First-principles data

LDA gives CClN [I4mm, #107] (remark: doubtful) a hole effective mass mh* harmonically averaged over directions of 1.415 m0. PBEsol predicts that LaCoZn3 [Pm-3m] (at 5 GPa) has a volume per atom of 17.9 Å³ per atom. HSE06 predicts that N₅Ti₃VW [R3m, #160] has a formation energy from the elements of -1.28 eV atom⁻¹. HSE06 predicts that F₆InLi₂Na [R3, #146] has a calculated minimum direct band gap of 7.701 eV. TPSS gives Cu₂MgNZn [P4/mmm, #123] a volume per atom of 13.6 Å³ per atom. PET-OMAD-S (machine-learned potential) predicts that Cu₄Sb₅Y₂ [I4/mmm, #139] has a volume per atom of 20.7 Å³ per atom. PBEsol gives a sheet of As2Se3 (-1.2% biaxial strain in its plane) an ionization potential of 5.03 eV. HSE12 predicts that C₆H₃F₃ [C2/c, #15] (under an applied pressure of 6 GPa) (remark: doubtful) has a hole effective mass mh* harmonically averaged over directions of 2.771 m0. PET-OMat-S (machine-learned potential) gives LaY2B6 [R-3m] (+2% biaxial strain in the (0001) plane) a ΔE vs. the undeformed cell of 4.981 meV atom⁻¹ and an average of the two in-plane principal stresses (tension taken as positive) of 2.999 GPa. PBEsol gives Fe3As [Pm-3n] a DOS within ~0.2 eV of EF of 0.663 states/eV per atom, a spin polarization near the Fermi level of -32.84 %, a GH of 82.64 GPa, an aggregate Young's modulus Y (VRH) of 215.6 GPa, an elastic stiffness constant C11 of 363.8 GPa and an elastic stiffness constant C12 of 93.55 GPa. GAM gives Mg2In3 [R-3m] (-1.5% biaxial strain in the (11-20) plane) a DOS within ~0.2 eV of EF of 0.379 states/eV per atom. vdW-DF2 predicts that MnRu2PtNi4 [P4/mmm] (on the lattice of MnCo2PtNi4) has a magnetic moment of 0.23 μB/atom. r2SCAN predicts that Au₃Li₃Mn₂ [Pmmm, #47] (remark: not the ground state) has a formation energy from the elements of -0.34 eV atom⁻¹. HSE06 gives Cu₂GaInO₄ [P6̄m2, #187] a volume per atom of 12.3 Å³ per atom. BEEF-vdW predicts that CoCuV₆ [Pm3̄, #200] has a formation energy from the elements of -0.05 eV atom⁻¹. r2SCAN gives MnTiW [I4mm, #107] ((110) biaxial strain, ε = +1%) a DOS within ~0.2 eV of EF of 0.390 states/eV per atom, a ⟨vF⟩ of 5.480 10⁵ m/s, a ΔE vs. the undeformed cell of 3.103 meV atom⁻¹ and an average of the two in-plane principal stresses (tension taken as positive) of 3.627 GPa. PBEsol predicts that LaTa2Ge2 [I4/mmm] (+0.75% biaxial strain in the (100) plane) has a volume per atom of 20.3 Å³ per atom. r2SCAN gives Zr2VReGe2 [P-4m2] a formation energy from the elements of -0.65 eV atom⁻¹. r2SCAN predicts that GeLa₄P₂Se [P1̄, #2] has a calculated Eg of 0.00 eV. PBEsol gives Al₃NiRu₂ [P4/mmm, #123] a formation energy from the elements of -0.67 eV atom⁻¹. HSE06 predicts that Na₃NiO₂ [P4₂/mnm, #136] has a calculated Eg of 2.82 eV. r2SCAN gives Cr₆IrRh [Pm3̄, #200] a volume per atom of 12.1 Å³ per atom. LDA gives hexagonal TeZn [P6₃mc, #186] (+2% [112̄0] uniaxial strain, lateral dimensions fixed) a calculated minimum direct band gap of 1.209 eV. Experiment gives TeZn (P63mc) a band gap of 2.3 eV (nanostructure, micro-photoluminescence of single nanowires at room temperature). PBEsol predicts that CMgZr₃ [Pm3̄m, #221] has a volume per atom of 18.9 Å³ per atom. HSE06@PBE predicts that CLi₂N₂ [I4/mmm, #139] ((001) biaxial strain, ε = -0.5%) has a calculated minimum direct band gap of 4.849 eV. OFR2 gives AlCuOSe [P4/nmm, #129] a DOS within ~0.2 eV of EF of 0.238 states/eV per atom. PBE0 gives B4 MgS a calculated minimum direct band gap of 5.222 eV. PET-MAD-S 1.6 (machine-learned potential) gives Cd₃Se₄Sn [I4/mmm, #139] ((001) biaxial strain, ε = -2%) a volume per atom of 23.3 Å³ per atom. mBJ gives Ba₃GeS₄ [P4/mmm, #123] (constrained to the Ba₃SnS₄ lattice) a conduction-band effective mass of 0.34 m0. HSE06 predicts that CrF₅Mn [C2/c, #15] has a volume per atom of 13.1 Å³ per atom. In the lab, it shows a volume of 12.86 Å³/atom (diffraction). MS-B86bl gives Ag₂P₂Sn [P3̄m1, #164] (remark: doubtful: it includes the strain energy of another functional's geometry) a formation energy from the elements of 0.19 eV atom⁻¹. PBEsol gives ordered Ba₀.₂₅Ca₀.₇₅O [Cmmm, #65] (under an applied pressure of 6 GPa) a calculated minimum direct band gap of 2.538 eV.